First-principles data

C10H17 (111) [P-1, No. 2] | r²SCAN+rVV10 | ionization potential 5.01 eV
Ba2HgGe [Fm-3m], (111) surface | r²SCAN | ionization potential 2.31 eV
NiPdS3 (001) [P21/m, No. 11], spin-paired calculation | r²SCAN+rVV10 | ionization potential 5.21 eV
NiO6SiTe (0001) [P312, No. 149] | r²SCAN+U | ionization potential 6.99 eV
SSiTe (100) [P21/c, No. 14] | r²SCAN+rVV10 | ionization potential 5.83 eV
BiRe4S8Br2 [P-1], (001) surface | r²SCAN+rVV10 | ionization potential 5.99 eV
rock-salt CdS (100) [Fm-3m, No. 225] | r²SCAN | ionization potential 5.45 eV [experimental value: CdS (P63mc): ionisation energy 7.26 eV (photoemission)]
ZnBeS2 [P-4m2], (112) surface | r²SCAN+rVV10 | ionization potential 6.48 eV